B2 YZn (Pm-3m) by r2SCAN → N(E) within ~0.2 eV of E_F 0.904 states/eV per atom, avg. Fermi velocity v_F 3.867 10⁵ m/s, isotropically averaged Drude plasma energy 4.490 eV, (ρλ)_avg over directions 11.36 10⁻¹⁶ Ω m²
hexagonal hafnium diboride, -2.4% uniaxial strain along [0001], other dimensions held by PBEsol → N(E) within ~0.2 eV of E_F 0.103 states/eV per atom, isotropically averaged Drude plasma energy 4.682 eV, intraband plasma frequency ω_p (E ∥ ab) 4.805 eV, Drude plasma energy ħω_p along the c axis 4.426 eV, (ρλ)_avg over directions 22.12 10⁻¹⁶ Ω m², (ρλ)_ab 20.78 10⁻¹⁶ Ω m²
rocksalt hafnium carbide (No. 225), +4.5% shear strain between [001] and [110] by PW91 → N(E) within ~0.2 eV of E_F 0.144 states/eV per atom
WNbC2 (No. 25), on the lattice of WVC2 by PW91 → N(E) within ~0.2 eV of E_F 0.522 states/eV per atom, avg. Fermi velocity v_F 4.181 10⁵ m/s
MoCu (No. 123) by PBE → N(E) within ~0.2 eV of E_F 0.704 states/eV per atom, avg. Fermi velocity v_F 5.652 10⁵ m/s
LuAuGe (No. 186) by PBE+SOC (remark: doubtful) → N(E) within ~0.2 eV of E_F 0.135 states/eV per atom
fluorite-type LaH2 (Fm-3m) by PBEsol → N(E) within ~0.2 eV of E_F 0.319 states/eV per atom, avg. Fermi velocity v_F 5.061 10⁵ m/s, isotropically averaged Drude plasma energy 3.932 eV, (ρλ)_avg over directions 16.83 10⁻¹⁶ Ω m²; vs experimental value: LaH2 (Fm-3m): plasma energy = 3.88 eV (film, ellipsometry)
Re3Ga (Pm-3n) by r2SCAN → N(E) within ~0.2 eV of E_F 0.709 states/eV per atom